Computed values

crystal & symmetry & system & measured & theory & remark & result \\
\hline
tetragonal CdSiN$_2$ & #122 & +2.4% biaxial strain in the (001) plane, other dimensions held & - & DFT (PBEsol) & - & orientationally averaged effective hole mass (harmonic average) 1.028 m_e; strain energy 16.55 meV per atom; avg. in-plane stress (+ = tension) 9.060 GPa \\
orthorhombic cadmium diarsenide & #33 & - & CdAs2 (I4122): hole mass = 0.346 m_e (in the basal plane, cyclotron resonance) & TASK & doubtful & orientationally averaged effective hole mass (harmonic average) 0.610 m_e \\
triclinic Bi$_4$MgO$_8$ & #2 & - & - & DFT-LDA & - & orientationally averaged effective hole mass (harmonic average) 1.205 m_e \\
orthorhombic Ge$_4$H$_{11}$NO$_2$Te & #31 & - & - & rVV10 & - & orientationally averaged effective hole mass (harmonic average) 2.348 m_e \\
C4Cl4S3 & P-1 & at 1 GPa & - & DFT-LDA & - & orientationally averaged effective hole mass (harmonic average) 2.777 m_e \\
orthorhombic MgSn$_2$O$_3$ & #31 & -1% biaxial strain in the (001) plane & - & LAK & - & orientationally averaged effective hole mass (harmonic average) 0.507 m_e; median optical excitation energy 4.262 eV \\
Sc2S2Se & Immm & - & - & GLLB-SC & - & orientationally averaged effective hole mass (harmonic average) 0.401 m_e \\
monoclinic potassium chloroaurate & #14 & - & - & WC & doubtful & orientationally averaged effective hole mass (harmonic average) 2.945 m_e \\
LiAgAlInS4 & I-4 & +2.25% shear strain between [001] and [100] & - & SG4 & doubtful & orientationally averaged effective hole mass (harmonic average) 1.537 m_e \\
triclinic C$_4$H$_9$NO$_2$Se & #2 & at 1.5 GPa & - & rVV10 & doubtful: the cell isn't fully relaxed & orientationally averaged effective hole mass (harmonic average) 2.149 m_e \\
bismuth(III) oxyiodide & - & two-dimensional crystal, +0.75% biaxial strain in its plane & - & DFT (PBEsol) & - & orientationally averaged effective hole mass (harmonic average) 0.487 m_e; strain energy 1.004 meV per atom; avg. in-plane σ$_{2D}$ (tension > 0) 0.882 N/m \\
Li6MoO6 & R-3 & - & - & DFT (PBEsol) & doubtful & orientationally averaged effective hole mass (harmonic average) 2.242 m_e \\
monoclinic RbSeO$_2$F & #11 & +1.6% biaxial strain in the (001) plane, other dimensions held & - & DFT (PBEsol) & - & orientationally averaged effective hole mass (harmonic average) 3.775 m_e; strain energy 0.853 meV per atom; avg. in-plane stress (+ = tension) 0.710 GPa \\
orthorhombic C$_2$N$_2$S$_3$ & #62 & - & - & rev-vdW-DF2 & doubtful & orientationally averaged effective hole mass (harmonic average) 2.248 m_e \\
La2In2O4I3Br & I4mm & - & - & optB88-vdW & - & orientationally averaged effective hole mass (harmonic average) 0.530 m_e \\
scheelite-type KTcO4 & I41/a & +0.8% biaxial strain in the (001) plane & - & DFT (PBEsol) & doubtful & orientationally averaged effective hole mass (harmonic average) 5.157 m_e \\
ordered SnSe$_{0.5}$Te$_{0.5}$ & - & two-dimensional crystal, +2% biaxial strain in its plane & - & DFT-LDA & - & orientationally averaged effective hole mass (harmonic average) 0.323 m_e \\
Ca4ZnTe4S & Immm & - & - & DFT (PBEsol) & - & orientationally averaged effective hole mass (harmonic average) 0.371 m_e \\
rhombohedral AgCaTeCl & #166 & - & - & rMS-RPBEl & - & orientationally averaged effective hole mass (harmonic average) 0.541 m_e \\
orthorhombic C$_6$H$_3$I$_3$ & #19 & at 1.5 GPa & - & mTASK & - & orientationally averaged effective hole mass (harmonic average) 1.512 m_e \\
trigonal Cu$_2$CaSe$_2$ & #164 & - & - & DFT (PBEsol) & - & orientationally averaged effective hole mass (harmonic average) 0.227 m_e \\
monoclinic Al$_2$GaYN$_4$ & #12 & - & - & r2SCAN meta-GGA & doubtful & orientationally averaged effective hole mass (harmonic average) 0.484 m_e \\
Sr2GeO4 & Ama2 & - & - & r2SCAN meta-GGA & - & orientationally averaged effective hole mass (harmonic average) 1.081 m_e \\
pyrochlore scandium pyrosilicate & - & - & - & r2SCAN meta-GGA & - & orientationally averaged effective hole mass (harmonic average) 1.408 m_e \\
trigonal dimagnesium silicate & #164 & -2.4% biaxial strain in the (0001) plane, other dimensions held & - & DFT (PBEsol) & - & orientationally averaged effective hole mass (harmonic average) 3.309 m_e; avg. in-plane stress (+ = tension) -7.079 GPa \\
BeZn2Se2Te & P3m1 & - & - & TM & - & orientationally averaged effective hole mass (harmonic average) 0.328 m_e \\
monoclinic BiCdO$_2$F & #11 & - & - & MVS & - & orientationally averaged effective hole mass (harmonic average) 1.559 m_e \\
triclinic C$_3$H$_5$N$_9$ & #2 & +2% biaxial strain in the (001) plane & - & rVV10 & doubtful & orientationally averaged effective hole mass (harmonic average) 5.478 m_e \\
Cs2TlCl3 & Immm & - & - & DFT-LDA & doubtful & orientationally averaged effective hole mass (harmonic average) 1.429 m_e \\
Li2SnTe3 & Cm & Cm order & - & DFT (PBEsol) & doubtful: the gap is so narrow that the bands may be inverted & orientationally averaged effective hole mass (harmonic average) 0.334 m_e \\
tetragonal HfAl$_2$BaO$_6$ & #123 & - & - & LAK & - & orientationally averaged effective hole mass (harmonic average) 2.107 m_e \\
tetragonal InNaS$_2$ & #122 & - & - & DFT (PBEsol) & - & orientationally averaged effective hole mass (harmonic average) 0.633 m_e \\